Computed values

crystal	symmetry	case	theory	remark	result	experimental value
matlockite-type PbFI	-	-	LDA	doubtful: it relaxed to a cell whose proportions differ from the given one's by over 8%	volume 25 Å³ per atom	volume = 26.33 Å³/atom (293 K, diffraction)
Co₂Ni₂SiGe₃	Pm, no. 6	(001) plane strained biaxially by -0.8%	PBEsol	-	volume 13 Å³ per atom	-
In₄GaP₅	Imm2, no. 44	uniaxially strained by +1.5% along [001]	PBEsol	-	hole effective mass (harmonic mean over directions) 0.125 m_e; strain energy 1.071 meV atom⁻¹; σ (uniaxial, tension positive) 0.974 GPa	-
CdPbBi₂	P4̄m2, no. 115	-	PBEsol	-	formation energy per atom 0.1 eV atom⁻¹	-
Cs₂ClBr	R3̄m, no. 166	-	revPBE	-	theoretical lowest direct bandgap 4.720 eV	-
Ru₃Cu₃Al₂	R3̄m, no. 166	-	PBE	-	density of states N(E) averaged over approximately E_F ± 0.2 eV 0.721 states/eV per atom	-
WMoS2Se2	P-6m2	-4.5% biaxial strain in the (0001) plane, other dimensions held	GFN1-xTB (tight binding)	-	strain energy 49.83 meV atom⁻¹; ⟨σ_∥⟩ (tension positive) -10.69 GPa	-
Zr4WC5	R-3m	-	PET-OMAD-S (machine-learned potential)	-	volume 12 Å³ per atom	-
CoPt7Si8	Pm	-	LAK	doubtful: it includes the strain energy of another functional's geometry	formation energy per atom -0.6 eV atom⁻¹	-
Li₂MgSi₂O₆	R3̄, no. 148	P = 3 GPa	HSE06@PBE	-	theoretical lowest direct bandgap 5.763 eV	-
Al₃GaO₆	R3, no. 146	-	optB88-vdW	-	theoretical lowest direct bandgap 5.025 eV	Al3GaO6 (alloy, R-3c): band gap = 7.88 eV (film, XPS energy-loss onset)
HfFe2	Fd-3m	-	PBEsol	-	density 11.88 g/cm³; avg. NN distance r_NN 2.570 Å; a 6.873 Å; mean Hf-site bond distance (CN = 16) 2.881 Å	a = 7.02 Å
ZrNbNi₂Ge₂	Pm, no. 6	-	PBE	-	volume 15 Å³ per atom	-
CaCd₂As₂	P3̄m1, no. 164	-	PBE	-	volume 25 Å³ per atom	volume = 23.99 Å³/atom (diffraction)
Cd2Bi	P6/mmm	on the lattice of In2Bi	LDA	doubtful	density of states N(E) averaged over approximately E_F ± 0.2 eV 0.589 states/eV per atom	-
Tl₂LiSbI₆	Fm3̄m, no. 225	-	HSE06	-	theoretical lowest direct bandgap 2.734 eV	-
ZnMn₂Te₄	Fd3̄m, no. 227	(111) plane strained biaxially by +1.5%	PBE	-	volume 28 Å³ per atom	-
cubic ReO₃	-	(110) biaxial strain, ε_∥ = +1.5%, ε_⊥ = 0	PW91	-	average electron speed at the Fermi level 8.297 10⁵ m/s	-
HfZr₃S₈	P4̄m2, no. 115	-	MACE-MPA-0 (machine-learned potential)	-	volume 21 Å³ per atom	-
Al₂Ga₂PAs₃	R3m, no. 160	-	PBE	-	volume 23 Å³ per atom	-
rock-salt SnSe	Fm-3m	on the lattice of PbSe	PBEsol	-	avg. NN distance r_NN 3.046 Å; mean Sn-site bond distance (CN = 6) 3.046 Å	-
rhombohedral Sb	R-3m	+1.2% uniaxial strain along [0001]	PBEsol	doubtful: the k-mesh, or the interpolation on it, may be too coarse	density of states N(E) averaged over approximately E_F ± 0.2 eV 0.076 states/eV per atom	-
ZrSiO₄	P2/c, no. 13	-	PBE	-	volume 12 Å³ per atom	ZrSiO4 (I41/amd): volume = 10.90 Å³/atom (diffraction)
SnPtS₄	P2/m, no. 10	-	LDA	-	theoretical E_gap 0.6 eV	-